{"compound": "β-cristobalite SiO2", "space_group": "I-42d", "system": "+3% isotropic strain within the (110) plane", "measured": "unstrained SiO2 (P42/mnm): optical gap 8.75 eV (single crystal, 290 K, optical absorption threshold)", "method": "r2SCAN meta-GGA", "calculated smallest direct gap [eV]": 6.281}
{"compound": "Al2Ga2NAs3", "space_group": "Cm", "method": "HSE06 hybrid DFT", "calculated smallest direct gap [eV]": 0.261}
{"compound": "SrCa3Ge2O8", "space_group": "Pm", "method": "r2SCAN0", "calculated smallest direct gap [eV]": 5.799}
{"compound": "NaCaYF6", "space_group": "P3", "method": "DFT (PBEsol)", "calculated smallest direct gap [eV]": 7.648}
{"compound": "RbBiCl3F", "space_group": "Cm", "method": "HSE06 hybrid DFT", "calculated smallest direct gap [eV]": 4.495, "shear modulus (Hill average) [GPa]": 8.37, "Young's modulus (Hill average) [GPa]": 20.73, "Poisson's ratio (Hill average)": 0.239, "longitudinal speed of sound in a polycrystal [km/s]": 2.578, "transverse speed of sound in a polycrystal [km/s]": 1.510}
{"compound": "BaCaAuAs", "space_group": "F-43m", "method": "HSE06 hybrid DFT", "calculated smallest direct gap [eV]": 1.254}
{"compound": "Na2TlTaSe4", "space_group": "I-42m", "method": "HSE06 hybrid DFT", "calculated smallest direct gap [eV]": 2.570}
{"compound": "GaAlS2Se", "space_group": "Cm", "method": "DD-PBE0", "calculated smallest direct gap [eV]": 3.237}
{"compound": "W3MoS3Se5", "space_group": "P3m1", "system": "+2% isotropic strain within the (0001) plane", "method": "r2SCAN+D3(BJ)", "calculated smallest direct gap [eV]": 0.715}
{"compound": "tetragonal SrC2", "method": "DFT-LDA", "calculated smallest direct gap [eV]": 2.164}
{"compound": "Sn2O3", "space_group": "C2/m", "system": "+1% biaxial strain in the (001) plane", "method": "evGW0@r2SCAN", "calculated smallest direct gap [eV]": 3.364}
{"compound": "4H-SnS2", "system": "under 1.5 GPa pressure", "measured": "SnS2 (P-3m1) at ambient pressure: smallest direct gap 2.88 eV (optical measurement)", "method": "rev-vdW-DF2", "calculated smallest direct gap [eV]": 1.226}
{"compound": "LuY2N3", "space_group": "Imm2", "method": "HSE06 hybrid DFT", "calculated smallest direct gap [eV]": 3.223}
{"compound": "Cu2GaAlO4", "space_group": "P-3m1", "system": "at 8 GPa", "method": "HSE06 hybrid DFT", "calculated smallest direct gap [eV]": 3.850}
{"compound": "orthorhombic SiS2", "space_group": "Ibam", "method": "HSE12s", "calculated smallest direct gap [eV]": 4.269}
{"compound": "HgZnTe2", "space_group": "P-4m2", "system": "+3% biaxial strain in the (001) plane", "method": "DFT (PBEsol)", "remark": "doubtful: the gap is so narrow that the bands may be crossed or inverted", "calculated smallest direct gap [eV]": 0.061}
{"compound": "MnSiO3", "space_group": "R-3", "system": "+1.6% biaxial strain in the (0001) plane, other dimensions held", "method": "HSE06 hybrid DFT", "calculated smallest direct gap [eV]": 5.247, "largest spin moment on one atom [μB]": 4.348, "energy relative to the unstrained cell [meV/atom]": 8.299, "mean in-plane stress, positive in tension [GPa]": 8.531}
{"compound": "InAl2BP4", "space_group": "P3m1", "method": "HISS", "calculated smallest direct gap [eV]": 1.234}
{"compound": "CdI2-type GeI2", "space_group": "P-3m1", "system": "+0.75% biaxial strain in the (0001) plane", "measured": "unstrained GeI2 (P-3m1): band gap 2.59 eV (optical measurement)", "method": "HISS", "calculated smallest direct gap [eV]": 2.881}
{"compound": "CsSnGaF6", "space_group": "P1", "system": "-3.6% [001] uniaxial strain, lateral dimensions fixed", "method": "SG4", "calculated smallest direct gap [eV]": 4.656}
{"compound": "Al3GaO6", "space_group": "Pc", "system": "-2% uniaxial deformation along [010]", "measured": "Al3GaO6 (alloy, R-3c): band gap 7.88 eV (film, XPS energy-loss onset)", "method": "DFT-LDA", "calculated smallest direct gap [eV]": 4.463}
{"compound": "Sn3SeS5", "space_group": "P3m1", "method": "RS-DDH+SOC", "calculated smallest direct gap [eV]": 2.023}
{"compound": "1T-PtS2", "space_group": "P-3m1", "system": "+3.38% shear, axes [1-100] and [0001]", "method": "rVV10", "calculated smallest direct gap [eV]": 0.595}
{"compound": "Na2MgSiTe4", "space_group": "I-42m", "system": "lattice parameters set to Na2MgSiSe4 values", "method": "DFT (PBEsol)", "calculated smallest direct gap [eV]": 0.312}
{"compound": "In2S3", "space_group": "Imm2", "system": "+2% [100] uniaxial strain, lateral dimensions fixed", "measured": "unstrained In2S3 (β, I41/amd): smallest direct gap 2.03 eV (300 K, optical)", "method": "GLLB-SC", "calculated smallest direct gap [eV]": 2.289}
{"compound": "Al2PAsO8", "space_group": "Cmmm", "method": "DD-r2SCANH", "calculated smallest direct gap [eV]": 5.737}
{"compound": "YWN3", "space_group": "Pm", "system": "+2.4% isotropic strain within the (001) plane", "method": "B1WC", "calculated smallest direct gap [eV]": 2.149}
{"compound": "GeSi4", "space_group": "R-3m", "method": "DFT (PBEsol)", "calculated smallest direct gap [eV]": 1.218}
{"compound": "Y3CuSnS7", "space_group": "P63", "system": "+1% isotropic strain within the (0001) plane", "method": "r2SCAN meta-GGA", "calculated smallest direct gap [eV]": 1.929}
{"compound": "NaAlSe2", "space_group": "R-3m", "method": "MS-B86bl", "calculated smallest direct gap [eV]": 2.554}
{"compound": "Cd2ZnTe3", "space_group": "Imm2", "method": "HSE06 hybrid DFT", "calculated smallest direct gap [eV]": 1.659}
{"compound": "SrCaF4", "space_group": "R-3m", "method": "HSE06 hybrid DFT", "calculated smallest direct gap [eV]": 9.216}